Computed values

With DFT-LDA, we obtain for tetragonal Be₂SrPAs (I4mm) a hole effective mass (harmonic mean over directions) of 0.155 m_e.
With DFT-LDA, we obtain for tetragonal BeSr₃N₂O (P4/mmm) (remark: doubtful: it includes the strain energy of another functional's geometry) a ΔH_f of -1.60 eV atom⁻¹.
With HSE06+D3(BJ), we obtain for triclinic Sn₂PtPdS₈ (P1̄) (+1.2% biaxial strain in the (100) plane) a theoretical minimum direct band gap of 1.631 eV, a strain energy E_s of 3.493 meV per atom and an average in-plane normal stress (+ tensile, − compressive) of 2.348 GPa.
Calculations on monoclinic V₄Ni₅ZnO₁₆ (C2/m) with r2SCAN meta-GGA yield a ΔH_f of -2.00 eV atom⁻¹.
With GGA-PBEsol, we obtain for tetragonal MgNiY₂ (P4/mmm) (remark: doubtful) an average v_F of 3.770 10⁵ m/s.
Calculations on monoclinic AcLi₂BSeS₃ (Cm) with r2SCAN meta-GGA yield a hole effective mass (harmonic mean over directions) of 0.747 m_e, a highest zone-center phonon frequency of the computed cell of 625.1 cm-1 and an enthalpy of mixing ΔH_mix from the I4̄2m end members Li₂AcBS₄ and Li₂AcBSe₄ of 3.175 meV per atom.
With PET-OMAD-S (machine-learned potential), we obtain for Ti2CO (R3m) a G_VRH of 144.5 GPa, an isotropic Young's modulus in the Voigt–Reuss–Hill (VRH) scheme of 358.3 GPa, an elastic stiffness constant C11 of 437.4 GPa, an elastic stiffness constant C12 of 116.6 GPa, an elastic stiffness constant C13 of 112.0 GPa and an elastic stiffness constant C33 of 513.8 GPa.
With rev-vdW-DF2, we obtain for tetragonal PdPtHf₄ (P4/mmm) a ΔH_f of -0.67 eV atom⁻¹.
Calculations on tetragonal NbTiC (I4₁md) (on the lattice of TiVC) with HSE06 hybrid DFT yield a theoretical bandgap energy of 0.00 eV.
Calculations on L12 Mn₃Ge with r2SCAN meta-GGA yield a ΔH_f of -0.07 eV atom⁻¹.
Calculations on tetragonal Zn₄BeSe₅ (I4̄) with DFT-LDA yield a theoretical bandgap energy of 1.53 eV.
Calculations on tetragonal AlB₂N₃ (I4̄m2) (at 1.5 GPa) with PBEsol0 yield a theoretical minimum direct band gap of 5.656 eV.
Calculations on Rh2NiInB (P4/mmm) with OFR2 yield a ΔH_f of -0.37 eV atom⁻¹.
With PET-OMAD-S (machine-learned potential), we obtain for tetragonal V₂HfScP₂ (I4mm) an atomic volume of 14.7 Å^3/atom.
With PBEsol+SOC, we obtain for hexagonal ZnPtZr (P6̄2m) (on the lattice of ZrPtAl) an average DOS within approximately ±0.2 eV of the Fermi level of 0.652 states/eV per atom.
Calculations on trigonal TaSnGe₂ (P3m1) with HSE06 hybrid DFT yield a ΔH_f of 0.33 eV atom⁻¹.
With GAM, we obtain for CdHg2ZnTe4 (P-4m2) (+2% biaxial strain in the (110) plane, other dimensions held) (remark: without LO-TO splitting) a highest optical phonon frequency at Γ of 142 cm-1.
Calculations on orthorhombic NiIrMnMo (Pmmm) with GGA-PBEsol (remark: doubtful) yield a bulk elastic modulus of 265 GPa.
Calculations on Cs3FBr2 (P-3m1) with r2SCAN meta-GGA yield an average electron effective mass of 0.40 m_e.
Calculations on tetragonal ordered Mo₀.₅W₀.₅S₃ (P4/n) with GGA-PBEsol (remark: doubtful: it relaxed to a cell whose proportions differ from the given one's by over 8%) yield an atomic volume of 23.9 Å^3/atom.
Calculations on orthorhombic La₃P₂S (Immm) with HSE06 hybrid DFT yield a lowest Γ-point phonon frequency excluding acoustic modes (imaginary reported as negative) of 105.6 cm-1.
With MACE-MPA-0 (machine-learned potential), we obtain for NiZrO3 (R-3) (+1% biaxial strain in the (10-10) plane) a strain energy E_s of 1.693 meV per atom and an average in-plane normal stress (+ tensile, − compressive) of 2.265 GPa.
Calculations on As4SiS8 (F-43m) (at 2 GPa) with GGA-PBEsol (remark: without LO-TO splitting) yield a highest optical phonon frequency at Γ of 481 cm-1.
With rev-vdW-DF2, we obtain for hexagonal InAuZr (P6̄m2) (remark: doubtful: the cell's symmetry or starting geometry may have kept it from a lower structure) a ΔH_f of -0.42 eV atom⁻¹.
Calculations on tetragonal AlRu₂P (P4/mmm) with PET-MAD-S 1.6 (machine-learned potential) yield a lowest Γ-point phonon frequency excluding acoustic modes (imaginary reported as negative) of 114.5 cm-1.
Calculations on Ba2LaTaO6 (R-3) (+2.4% uniaxial strain along [1-100], other dimensions held) with HSE06 hybrid DFT (remark: without LO-TO splitting) yield a highest optical phonon frequency at Γ of 773 cm-1.
With HSE12s+SOC, we obtain for monoclinic In₄BAs₂PSb₂ (Cm) (-1.6% biaxial strain in the (001) plane) an atomic volume of 26.0 Å^3/atom.
Calculations on zinc blende GaN (F4̄3m) (at 12 GPa) with r2SCAN meta-GGA (remark: doubtful: the result may have an error that comes from the set-up or the analysis) yield a G_VRH of 111.6 GPa, an isotropic Young's modulus in the Voigt–Reuss–Hill (VRH) scheme of 289.8 GPa, an elastic stiffness constant C11 of 324.6 GPa, an elastic stiffness constant C12 of 197.1 GPa and an elastic stiffness constant C44 of 162.3 GPa. Measurements on GaN (F-43m) find a Young's modulus of 293 GPa (film, Berkovich nanoindentation), a C12 of 149 GPa (film, 515 nm, 295 K, surface Brillouin scattering) and a C44 of 157.7 GPa (film, 515 nm, 295 K, surface Brillouin scattering). Measurements on GaN (F-43m) at ambient pressure find a C11 of 285 GPa (4.7 K, picosecond acoustics). Measurements on GaN (P63mc) at ambient pressure find a shear modulus of 118 GPa.
Calculations on monoclinic PtSn₂S₃Se₃ (Cm) (at 3 GPa) with HSE06 hybrid DFT yield a theoretical minimum direct band gap of 1.756 eV.
With r2SCAN+D3(BJ)-ATM, we obtain for MoSi2-type AlAu₂ (+0.8% uniaxial strain along [110]) a theoretical bandgap energy of 0.00 eV. Experimentally, unstrained AlAu2 (phase not stated) has a band gap of 0 eV (metallic, no gap).
With rVV10, we obtain for rhombohedral NbBiSn₂O₆ (R3) (remark: without LO-TO splitting) a highest optical phonon frequency at Γ of 665 cm-1.
Calculations on orthorhombic HfSi₂GeO₈ (Cmm2) with HSE06 hybrid DFT yield a theoretical minimum direct band gap of 4.664 eV.